First-principles data

Compound, Space group, Case, experiment, Method, V/N [Å³/atom]
ordered CdS0.75Se0.25, "Amm2, #38", +3% uniaxial strain along [010], -, DFT (PBE), 27
wurtzite AlSb, -, -, AlSb (F-43m): volume = 28.86 Å³/atom (diffraction), AM05, 30